## O8Sn3Ti (Immm, orthorhombic), -2% biaxial strain in the (001) plane
HSE06 hybrid DFT results
calculated smallest valence-to-conduction band gap at the same k-point: 4.209 eV
hole effective mass (harmonic mean over directions): 1.471 mₑ
total energy per atom referenced to zero strain: 18.60 meV atom⁻¹
⟨σ_∥⟩ (tension positive): -12.85 GPa

## C4H6O2Te2 (P-1, triclinic)
r2SCAN+D3(BJ) results
lowest zone-center optical phonon frequency (negative if imaginary): 37.82 cm^-1

## Al5InP2As4 (P3m1), +2% uniaxial strain along [1-100]
r2SCAN meta-GGA results
volume per atom: 23.1 Å3/atom

## Al4Cu2NiRh (Immm, orthorhombic)
optPBE-vdW results
remark: doubtful: it includes the strain energy of another functional's geometry
formation energy: -0.52 eV/atom

## Ag2Au (Immm, orthorhombic)
PET-OMat-S (machine-learned potential) results
volume per atom: 17.8 Å3/atom

## AlCo4Fe2Zn (P4/nmm, tetragonal)
SevenNet-l3i5 (machine-learned potential) results
bulk modulus K: 173 GPa

## AlO6RuSr2 (Fm-3m, cubic)
PBEsol+DMFT results
remark: not the ground state
long-time d-shell moment in the paramagnet (maximum over sites): 2.292 μ_B
max. instantaneous d moment: 2.618 μ_B

## CoAg3Cu4 (Pmm2)
PET-OMat-S (machine-learned potential) results
formation energy: 0.20 eV/atom

## HfTiAg (I4mm)
DFT (PBEsol) results
lowest zone-center optical phonon frequency (negative if imaginary): 110.9 cm^-1

## BiO2Y2 (I4/mmm, tetragonal)
DFT (PBEsol) results
DOS within ~0.2 eV of E_F: 0.120 states/eV per atom

## GaAlS3 (Cmc21), -2.25% biaxial strain in the (010) plane, other dimensions held
HSE06+D3 results
calculated band gap: 3.64 eV

## ReS2Se4W2 (P3m1, trigonal)
r2SCAN+rVV10 results
DOS within ~0.2 eV of E_F: 0.238 states/eV per atom

## NbSe5Te3W3 (P3m1, trigonal)
r2SCAN+rVV10 results
DOS within ~0.4 eV of E_F: 0.243 states/eV per atom

## Ba2PtNiS6 (Fm-3m), at 2 GPa
HSE06 hybrid DFT results
DOS within ~0.2 eV of E_F: 0.649 states/eV per atom

## chalcopyrite zinc silicon phosphide (I-42d, tetragonal), -0.8% biaxial strain in the (110) plane
GLLB-SC results
hole effective mass (harmonic mean over directions): 0.322 mₑ
experiment: unstrained ZnSiP2 (I-42d): hole mass 0.4 m_e (300 K, Hall effect)

## La2Pt3Sb4Zn (P-4m2, tetragonal)
HSE06 hybrid DFT results
DOS within ~0.2 eV of E_F: 0.167 states/eV per atom

## HgCN2 (P21/c), -1% biaxial strain in the (001) plane
DD-r2SCANH results
strong-absorption onset (α = 10 μm⁻¹): 4.604 eV
reflectance at 589 nm: 12.88 %
RI at 589 nm: 2.119
extinction coefficient at 589 nm: 0.000
RI at 193 nm: 2.020
extinction coefficient at 193 nm: 1.089

## Mn2PRh3 (P-3m1, trigonal)
PBEsol+SOC results
DOS within ~0.2 eV of E_F: 0.733 states/eV per atom
highest spin moment of any atom: 3.626 μ_B
maximum on-site orbital magnetic moment (absolute value): 0.023 μ_B

## Cd2Mg2SSe3 (P3m1, trigonal)
HSE06 hybrid DFT results
calculated smallest valence-to-conduction band gap at the same k-point: 2.333 eV

## antiperovskite InNTi3, +1.2% biaxial strain in the (111) plane
PET-OMat-S+D3(BJ) (machine-learned potential) results
total energy per atom referenced to zero strain: 2.611 meV atom⁻¹
⟨σ_∥⟩ (tension positive): 2.420 GPa

## LaPb2Pt2 (P4/nmm, tetragonal)
LAK results
DOS within ~0.2 eV of E_F: 0.554 states/eV per atom

## InNbO8P2 (C2/m, monoclinic), at 9 GPa
r2SCAN meta-GGA results
remark: doubtful: the result may have an error that comes from the set-up or the analysis
reflectance at 589 nm: 5.354 %
RI at 589 nm: 1.600
extinction coefficient at 589 nm: 0.046

## Pt3W (R-3m, rhombohedral)
r2SCAN meta-GGA results
DOS within ~0.2 eV of E_F: 0.726 states/eV per atom
isotropic shear modulus μ (Hill approximation): 72.30 GPa
Young's modulus (Voigt–Reuss–Hill average): 199.6 GPa
elastic stiffness coefficient c11: 395.8 GPa
elastic stiffness coefficient c12: 283.2 GPa
elastic stiffness coefficient c13: 169.6 GPa

## paramelaconite (Cu4O3), -2.4% biaxial strain in the (110) plane
r2SCAN meta-GGA results
cell length a: 5.862 Å
unit-cell parameter c: 9.609 Å
crystallographic density D_x: 6.092 g/cm3
average nearest-neighbour interatomic distance: 1.850 Å
minimum first-shell distance around Cu: 1.816 Å
longest Cu–neighbour distance in the first coordination sphere: 1.979 Å
experiment: unstrained Cu4O3 (I41/amd): a = 5.837, c = 9.932 Å; unstrained Cu4O3 (paramelaconite, tetragonal, I41/amd): density 6.04 g/cm³

## F6InPd (P2/c, monoclinic)
r2SCAN meta-GGA results
DOS within ~0.4 eV of E_F: 0.366 states/eV per atom
relative energy E_rel (reference: P-1 ordering): -37.62 meV atom⁻¹

## C6H7NO3 (P21/m, monoclinic), at 1.5 GPa
PET-OMAD-S+D3(BJ) (machine-learned potential) results
volume per atom: 8.1 Å3/atom
experiment: C6H7NO3 (P21/m) at ambient pressure: volume 9.54 Å³/atom (200 K, diffraction)

## WPt2Se4Te2 (Cm)
HSE06 hybrid DFT results
calculated band gap: 0.00 eV

## CdPb3Se4 (P4/mmm, tetragonal), -4.5% uniaxial strain along [110]
WC results
DOS within ~0.2 eV of E_F: 0.047 states/eV per atom

## copper(I) phosphide (Cu3P) (Pm-3m, cubic)
TASK results
hole effective mass (harmonic mean over directions): 0.865 mₑ

## CrSi3V4 (I4/mcm, tetragonal)
r2SCAN meta-GGA results
DOS within ~0.4 eV of E_F: 0.746 states/eV per atom

## IrO4Ta (P2/c, monoclinic)
r2SCAN+rVV10 results
remark: doubtful: it includes the strain energy of another functional's geometry
formation energy: -2.09 eV/atom

## CoFe4Ni15 (P4/mmm, tetragonal)
MEAM (force field) results
volume per atom: 11.2 Å3/atom